First-principles data

SnCdO3 [Pnma, no. 62] by DFT (PBEsol) => calculated direct gap E_g,dir 0.921 eV; vs observed: band gap = 3.0 eV (powder)
Pb2LaTaO6 [C2/m] by DFT (PBE) (remark: doubtful: it includes the strain energy of another functional's geometry) => ΔH_f -2.35 eV atom⁻¹
WCaBa2Se6 [I4/m, no. 87] by DFT (PBE) (remark: doubtful) => density of states within about 0.2 eV of the Fermi energy 0.180 states/eV per atom
ScInN2 [P3m1, no. 156], same cell size and shape as InAlN2 by GW (G0W0@PBE) => calculated direct gap E_g,dir 2.761 eV
Ga3InN4 [P3m1, no. 156] by r2SCAN meta-GGA => elastic stiffness coefficient c33 364.9 GPa, elastic stiffness coefficient c44 74.67 GPa, ν_VRH 0.280, Vickers hardness (empirical model) 13.74 GPa, polycrystalline longitudinal sound velocity 6.837 km/s, transverse sound velocity v_t of the polycrystalline aggregate 3.779 km/s
BiPtDy [F-43m, no. 216], biaxial ε_∥ = +1%, (001) plane by DFT (PBE) => density ρ 11.95 g cm⁻³, average nearest-neighbor distance ⟨d_NN⟩ 2.946 Å, minimum first-shell distance around Dy 2.946 Å, distance from dysprosium to the furthest atom in its first coordination sphere 2.946 Å
Zn2Ti [Fd-3m, no. 227] by DFT-LDA => density of states within about 0.2 eV of the Fermi energy 0.928 states/eV per atom, DOS spin polarization near E_F -40.53 %, modulus of rigidity (Hill average) 93.10 GPa, Young's modulus E in the Hill approximation 231.4 GPa, elastic stiffness coefficient c11 269.2 GPa, elastic stiffness coefficient c12 90.53 GPa
ScNiO3 [P4mm] by DFT (PBEsol) => density of states within about 0.2 eV of the Fermi energy 0.294 states/eV per atom
Sc4GaB2N7 [Cm] by PET-OMat-S (machine-learned potential) (remark: without LO-TO splitting) => top zone-centre optical mode 1335 cm^-1
Sn2NiAg5 [Pmm2, no. 25] by MACE-MPA-0 (machine-learned potential) => V/N 18.3 A^3/atom
Ba2TiSnO6 [P4/mmm], -1.5% biaxial strain in the (001) plane by DFT (PBEsol) => lattice parameter along the a axis 4.006 Å, cell length c 8.182 Å, density ρ 6.793 g cm⁻³, average nearest-neighbor distance ⟨d_NN⟩ 2.155 Å, minimum first-shell distance around Ti 1.966 Å, distance from titanium to the furthest atom in its first coordination sphere 2.003 Å
CoNiSi2 [P4/mmm], -2.4% biaxial strain in the (100) plane by PET-OMat-S (machine-learned potential) => lowest zone-center optical phonon frequency (negative if imaginary) 108.4 cm^-1
GaN, uniaxial [11-20] strain of +1.5%, laterally clamped by GW (G0W0@PBE) => calculated direct gap E_g,dir 2.881 eV; vs observed: unstrained GaN (2H, P63mc): band gap = 3.39 eV (direct)
InSc2N3 [C2/m, no. 12], C2/m atomic arrangement with 39% mixed pairs by DFT (PBEsol) => ΔE relative to the C2/m ordered structure (44% unlike pairs) -0.288 meV per atom
NaSbF4 [R-3m, no. 166] by DFT (PBE) => V/N 14.9 A^3/atom; vs observed: NaSbF4 (P21/c): volume = 15.89 Å³/atom (diffraction)
hexagonal diamond Si [P6_3/mmc, no. 194], uniaxial [1-100] strain of +1%, laterally clamped by PET-OMat-S (machine-learned potential) => lowest zone-center optical phonon frequency (negative if imaginary) 119.2 cm^-1